First-principles data

We ran PBEsol on Nb2W5 in #12 (biaxially strained by -0.5% in the (010) plane) and found that its longest distance from Nb to its first shell of neighbours is 2.769 Å and its strain normal to the (010) plane is 0.464 %.
We ran PET-OMat-S (machine-learned potential) on cuprite copper(I) oxide (+3% uniaxial deformation along [111]) and found that its volume is 13.1 Å³/atom. When unstrained Cu2O (Pn-3m) is measured, the volume is 12.97 Å³/atom (diffraction).
We ran PW91 on GaAlNAs in #156 (fixed GaAlNP cell) and found that its density of states within about 0.2 eV of the Fermi level is 0.126 states/eV per atom.
We ran HSE06@PBE on WGeO4 in #52 (biaxially strained by -1% in the (010) plane) and found that its computed smallest direct gap is 2.186 eV.
We ran PBE on CrTiC2 in R-3m (remark: doubtful) and found that its energy of formation is -0.40 eV/atom.
We ran r²SCAN on CdCrSSe in R3m and found that its density of states within about 0.4 eV of the Fermi level is 0.312 states/eV per atom and its largest spin moment on one atom is 3.242 μB.
We ran r²SCAN on an ultrathin sheet of tantalum diselenide and found that its work function is 4.77 eV.
We ran SevenNet-0 (machine-learned potential) on gallium bismuthide in #216 (fixed GaSb cell) and found that its bulk modulus is 59 GPa.
We ran PBE on Cu8O3S in #111 (+2% uniaxial deformation along [110]) and found that its mean electron mass is 0.36 m_e.
When HfVO4 in #7 (nonmagnetic calculation) is calculated with HSE03, the computed band gap is 0.00 eV.
When ordered Mg0.25Zn0.75O in #156 (biaxially strained by -3.6% in the (11-20) plane) is calculated with PBEsol, the volume is 11.5 Å³/atom.
We ran SevenNet-l3i5 (machine-learned potential) on wurtzite indium arsenide in #186 (biaxially strained by -2.4% in the (11-20) plane) and found that its energy relative to the unstrained cell is 8.733 meV/atom and its mean in-plane stress, positive in tension is -1.959 GPa.